Computed values

We ran PBE+D3 on rhombohedral NiCO₃ in #167 (remark: D3 may have made this false) and found that its formation energy from the elements is -1.14 eV atom⁻¹. Experiment gives it a formation enthalpy of -664 kJ/mol (298 K). When CaC2-type LuC₂ in #139 is calculated with optB88-vdW, the formation energy from the elements is -0.29 eV atom⁻¹. Experiment gives LuC2 (I4/mmm) a formation enthalpy of -0.404 eV/atom (298 K). When cubic ZrB₁₂ (zirconium boride) in #225 is calculated with hybrid DFT (HSE06), the a is 7.369 Å. Measurements on it find a = 7.408 Å. When Cs3Bi2Br9 in P-3m1 is calculated with HSEsol, the a is 7.938 Å and the lattice parameter c is 9.809 Å. In the lab, Cs3Bi2Br9 (P-3m1) shows a = 7.98, c = 9.87 Å (powder X-ray diffraction). We ran PBE+D3 on triphylite (FeLiPO₄) (remark: D3 may have made this false) and found that its V/N is 10.4 Å³/atom. In the lab, FeLiPO4 (Pnma) shows a volume of 10.41 Å³/atom (293 K, diffraction). When tetragonal CsO₂ is calculated with r2SCAN0 (remark: in its own antiferromagnetic order), the magnetization M is 0.00 μB/atom. We ran DFT (r2SCAN) on CaB3O3(OH)5·4H2O in P21/c and found that its C33 is 51.3 GPa, its C44 is 19.8 GPa and its C66 is 13.6 GPa. We ran r2SCAN+D4 on Re2O7 in P212121 and found that its calculated energy band gap is 3.22 eV. We ran DFT (r2SCAN) on monoclinic RbPb₂Cl₅ (rubidium lead chloride) in #14 and found that its a is 9.017 Å, its b lattice parameter is 8.063 Å and its lattice parameter c is 12.621 Å. We ran revPBE+D3 on hexagonal TiB₂ and found that its a is 2.989 Å and its lattice parameter c is 3.157 Å. Experimentally, it has a = 3.03, c = 3.21 Å (AlB2 type). We ran B3LYP on cubic EuB₆ (europium boride) in #221 and found that its magnetization M is 1.00 μB/atom. In experiments on it, the net moment is 1 μB/atom. When ZB InP is calculated with B3LYP (remark: of the electrons alone, at long wavelengths), the refractive index (RI) is 3.14 and the birefringence magnitude is 0.000. As measured, it has a refractive index of 3.37.